DFT results

* (001) Cu$_2$Co surface (I4/mmm), film 5.5 angstroms in thickness: DFT-PBEsol net magnetic moment 0.55 μB/atom
* (11-20) rhombohedral LaOF surface (R-3m), film 8.0 angstroms in thickness: WC theoretical smallest direct gap 4.303 eV
* (11-20) In$_2$PSb surface (R3m), film 8.8 angstroms in thickness: DFT-PBEsol electron affinity 3.95 eV
* (110) low-cristobalite GaPO$_4$ surface, film 14.5 angstroms in thickness: HSE06@PBE ionization energy 9.85 eV
* (11-20) InGaAsBi surface (R3m), film 4.4 angstroms in thickness: DFT-PBEsol mean distance to the nearest neighbour 2.537 Å, distance between the film's outermost nuclei 3.021 Å, shortest distance between two atoms 2.428 Å
* Au$_2$PTe$_3$I$_2$ (Pm): PET-OMat-S (machine-learned potential) volume 30.3 Å³/atom
* CdPSe3 (R-3), sheet, 2 layers: DFT-HSE06 ionization energy 6.29 eV
* GeSiO4 (Cmmm), (010) surface, 15.3 Å film: DFT-PBEsol electron affinity 5.43 eV
* (001) RhRu$_3$ surface (Cmcm), film 6.5 angstroms in thickness: DFT-PBEsol work function 5.31 eV
* Sn, (100) film, thickness of about 9 Å, with substitution of the outermost Sn by Si: DFT-PBEsol mean distance to the nearest neighbour 2.809 Å, height between the outermost atoms 4.646 Å, distance from a replaced site to the nearest atom of the rest of the film 2.809 Å
* Cd2HgZn2S5 (R3m), neutral Cd vacancy (site 2 of 2), 30-atom cell: r2SCAN+rVV10 (remark: doubtful: the moment doesn't fit the electron count, so bands are partly filled on this k-mesh) theoretical widest gap near the Fermi level 1.175 eV, theoretical gap between filled and empty levels 0.000 eV
* V (Im-3m): DFT-r2SCAN density of states within about 0.4 eV of the Fermi level 1.557 states/eV per atom, Drude plasma energy (mean over directions) 8.179 eV, resistivity times mean free path, ρλ (mean over directions) 3.547 10⁻¹⁶ Ω m²; vs observed: plasma energy 5.16 eV (Drude fit by eye to infrared optical constants)
* (100) Zn$_4$MgS$_5$ surface (I-4), film 12.8 angstroms in thickness: PBEsol+D3 ionization energy 5.90 eV
* Mo$_7$WN$_8$ (Pmm2): WC (remark: doubtful: it includes the strain energy of another functional's geometry) formation energy -0.59 eV/atom
* BaSeS3 (P21/m), (001) surface, 20.4 Å film: r2SCAN+D3(BJ) (remark: doubtful: it includes the strain energy of another functional's geometry) surface energy 0.30 J/m2
* Pt3Au (Pm-3m), (111) surface, 6.9 Å film: DFT-PBEsol (remark: doubtful: it includes the strain energy of another functional's geometry) surface energy 1.76 J/m2
* SnTi$_3$Se$_8$ (P-3m1), sheet, 2-layer slab: DFT (LDA) work function 5.69 eV
* bcc Nb: DFT-PBE lattice constant a 3.306 Å, density 8.538 g/cm³, mean distance to the nearest neighbour 2.863 Å, mean distance from Nb to its 8 nearest neighbours 2.863 Å; vs observed: a = 3.3 Å (body-centred cubic, 300 K, X-ray diffraction), density 8.57 g/cm³ (at STP)
* (110) half-Heusler SnNiHf surface, film 10.8 angstroms in thickness: PW91 (remark: doubtful: it includes the strain energy of another functional's geometry) surface energy 2.04 J/m2
* NiPtSi (F-43m): PET-OMat-S (machine-learned potential) lowest optical phonon at the zone centre (negative if imaginary) 196.9 cm⁻¹
* TiHf$_2$Se$_6$ (C2/m): r2SCAN+rVV10 theoretical band gap 0.22 eV
* (11-20) Zn$_2$SSe surface (P3m1), film 7.7 angstroms in thickness: DFT (LDA) mean distance to the nearest neighbour 2.283 Å, distance between the film's outermost nuclei 6.366 Å, shortest distance between two atoms 2.211 Å
* PtPdSi2 (Pmn21): DFT-PBE formation energy -0.61 eV/atom
* Mg$_8$CaSr$_3$ (P3m1): DFT-PBEsol volume 29.7 Å³/atom
* RhIr$_3$ (I4/mmm): DFT-PBEsol volume 13.9 Å³/atom
* graphite (C) (P6$_3$/mmc), neutral monovacancy (V$_\text{C}$) (site 2 of 2), 36-atom supercell: SCC-DFTB+LJ (tight binding) (remark: doubtful: the moment doesn't fit the electron count, so bands are partly filled on this k-mesh) net spin moment of the cell 1.634 μB, largest spin moment on one atom 0.389 μB
* (010) Al$_4$Co$_3$ surface (Cm), film 5.4 angstroms in thickness: DFT (LDA) work function 4.17 eV
* orthorhombic tridymite (SiO$_2$) (C222$_1$), (110) face, film 4.3 angstroms in thickness: DFT-r2SCAN electron affinity 2.52 eV; vs observed: SiO2 (phase not stated): electron affinity 0.9 eV
* perovskite MgKF$_3$: r2SCAN+D4 theoretical widest gap near the Fermi level 8.338 eV, theoretical gap between filled and empty levels 8.338 eV
* VLuS$_6$ (Pm): PBE+D3(BJ) mean spacing of the layers 8.970 Å
* CuAl$_2$, (110) film, thickness of about 8 Å, with substitution of the outermost Al by In: DFT-PBE mean distance to the nearest neighbour 2.515 Å, height between the outermost atoms 6.921 Å, distance from a replaced site to the nearest atom of the rest of the film 2.584 Å
* Sn$_4$Ni$_3$ (C2/m): DFT-r2SCAN density of states within about 0.2 eV of the Fermi level 0.390 states/eV per atom